DFT (r2SCAN) run on Nb5BeSi2 [I4/mcm] finished: magnetic moment per atom = 0.00 Bohr magnetons per atom
r2SCAN+rVV10 run on Cs2AgSbTe4 [Fddd] finished: shear elastic modulus = 6 GPa, Young's modulus = 15 GPa
DD-RSH-CAM run on calcite-type AlBO3 [R-3c] finished: calculated E_g^dir − E_g (DD-RSH-CAM) = 0.08 eV
DFT (r2SCAN) run on SiSeS [Pna2₁, No. 33] finished: ΔH_f = -0.59 eV atom⁻¹
DFT (r2SCAN) run on Tc₂VTa [Fm3̄m, No. 225] finished: ΔH_f = -0.47 eV atom⁻¹
DFT (r2SCAN) run on Cu6ZnGe2 [P-62m] finished: atomic volume = 12.8 Å^3/atom
r2SCAN+U run on wolframite-type MoFeO₄ [P2/c, No. 13] (remark: the magnetic order is undecided) finished: site magnetic moment (max.) = 3.91 μ_B, spontaneous magnetization = 0.72 T, ferromagnetic stabilization energy relative to the lowest competing magnetic order = -133 meV per magnetic atom
DFT (r2SCAN) run on InY₃N [Pm3̄m, No. 221] finished: bulk modulus B_0 = 92 GPa
DFT (r2SCAN) run on Pb2Mn3O8 [P213] (remark: the magnetic order is undecided) finished: site magnetic moment (max.) = 2.44 μ_B, spontaneous magnetization = 0.00 T, ferromagnetic stabilization energy relative to the lowest competing magnetic order = -9 meV per magnetic atom
r2SCAN's bands fitted to HSE06's (with spin-orbit coupling) run on ordered RbGa₀.₅Al₀.₅Sn₂ [P2₁, No. 4], temperature: 900, bands: hse06, carriers: electrons, doping: 19 finished: band-gap energy of the bands employed, from HSE06 with spin-orbit coupling (SOC) = 0.78 eV
perturbation theory (r2SCAN) run on ZnBa₂N₂ [I4/mmm, No. 139], temperature: 600, bands: hse06, carriers: holes, doping: 19 finished: high-frequency dielectric constant used as input to AMSET = 6.4
DFT (r2SCAN) run on L21 AlHfPd₂ finished: magnetic moment per atom = 0.00 Bohr magnetons per atom
r2SCAN+U+rVV10 run on Cs2CuSbCl6 [Fm-3m] finished: atomic volume = 27.6 Å^3/atom
hybrid DFT (HSE06) run on MoVO₅ [P4/nmm, No. 129] (remark: the magnetic order is undecided) finished: site magnetic moment (max.) = 0.66 μ_B, spontaneous magnetization = 0.00 T; vs expt.: MoVO5 (P4/n): ordered moment 0.41 μB (for V, 2 K, neutron powder diffraction)
DFT-PBEsol run on Ag3In8Ga [P422] finished: magnetic moment per atom = 0.00 Bohr magnetons per atom
time-dependent r2SCAN run on RuReSi₂ [Fm3̄m, No. 225] finished: position of the main maximum of −Im(1/ε) in TD-DFT = 24.9 eV